Task: estimate the GGA-PBEsol result for CdRbClBr2 in P2_1/m (+1.5% biaxial strain in the (001) plane).
Answer: calculated energy gap 3.01 eV

Q: What does GGA-PBEsol give for orthorhombic tridymite (SiO2) in C2221 (+0.8% uniaxial strain along [100])?
A: The calculated lowest direct band-gap energy E_dir is 5.606 eV.
Measurements on unstrained SiO2 (P42/mnm) find an optical gap of 8.75 eV (single crystal, 290 K, optical absorption threshold).

Task: estimate the r2SCAN meta-GGA result for Mg2SeTe in I-42d (+0.75% biaxial strain in the (100) plane).
Answer: lowest Γ-point phonon frequency excluding acoustic modes (imaginary reported as negative) 67.80 cm⁻¹, κl,avg (300 K) 11.18 W/(m K), phonon thermal conductivity κph in the plane normal to c at room temperature 11.30 W/(m K), lattice thermal conductivity parallel to c (300 K) 10.93 W/(m K) and mean phonon thermal conductivity κph at room temperature, excluding phonon-isotope scattering 11.75 W/(m K)

Q: What does GGA-PBEsol give for YAgSe2 in C2?
A: The bulk modulus B0 is 60 GPa.